First-principles data

| crystal | symmetry | system | measured | method | result |
|---|---|---|---|---|---|
| wolframite-type ZnWO$_{4}$ | - | -0.75% uniaxial strain along [100] | ZnWO4 (monoclinic wolframite, P2/c): a = 4.684, b = 5.71, c = 4.922 Å (powder, diffraction, on the paper's own axes); unstrained ZnWO4 (sanmartinite (wolframite type), P2/c): density 7.872 g/cm³ (298 K, X-ray density, X-ray diffraction) | PBEsol | lattice constant a 4.636 Å; lattice constant b 5.734 Å; lattice constant c 4.937 Å; density 7.926 g/cm³; mean distance to the nearest neighbour 1.880 Å; shortest distance from Zn to its first shell of neighbours 2.033 Å |
| Hf2P3I3 | Pm | +0.8% biaxial strain in the (001) plane | - | PBE+D3(BJ) | lattice constant a 5.838 Å; lattice constant b 3.825 Å; lattice constant c 9.069 Å; density 6.862 g/cm³; mean distance to the nearest neighbour 2.622 Å; shortest distance from Hf to its first shell of neighbours 2.518 Å |
| Sn$_{3}$Si$_{4}$C$_{5}$Ge$_{2}$ | Cm | - | - | r²SCAN | lattice constant a 13.30 Å; lattice constant b 3.178 Å; lattice constant c 10.05 Å; density 5.271 g/cm³; mean distance to the nearest neighbour 2.039 Å; β of the conventional cell 92.05 ° |
| 2H-SiC | - | - | a = 3.08 Å (2H, approximate value), density 3.2 g/cm³ (2H wurtzite, single crystal, X-ray density, X-ray diffraction) | PBEsol | lattice constant a 3.078 Å; lattice constant c 5.051 Å; density 3.214 g/cm³; mean distance to the nearest neighbour 1.884 Å |